Within PET-OMat-S (machine-learned potential), a (100) slab of B27 titanium monosilicide (13.1 Å film) is found to have a surface energy σ of 2.27 J/m².
Within rSCAN, In substituting for Al (next to 3 As and 1 P) in Al2PAs [P3m1] (1 in 18) is found to have a calculated largest energy gap near the Fermi level of 1.976 eV and a calculated electronic gap between occupied and empty levels of 1.976 eV.
An ultrathin sheet of Td-tungsten(IV) telluride (1 layer) was studied in r2SCAN+D3(BJ), where its work function φ equals 4.61 eV. Experimentally, WTe2 (Pmn21) has a work function of 4.9 eV ((001) face, laser ARPES).
Within PBEsol, a neutral Ga vacancy (site 5 of 5) in trigonal Ga5AlN3P3 [P3m1] (48-atom cell) is found to have a maximum spin magnetic moment on a single atom of 0.285 μ_B.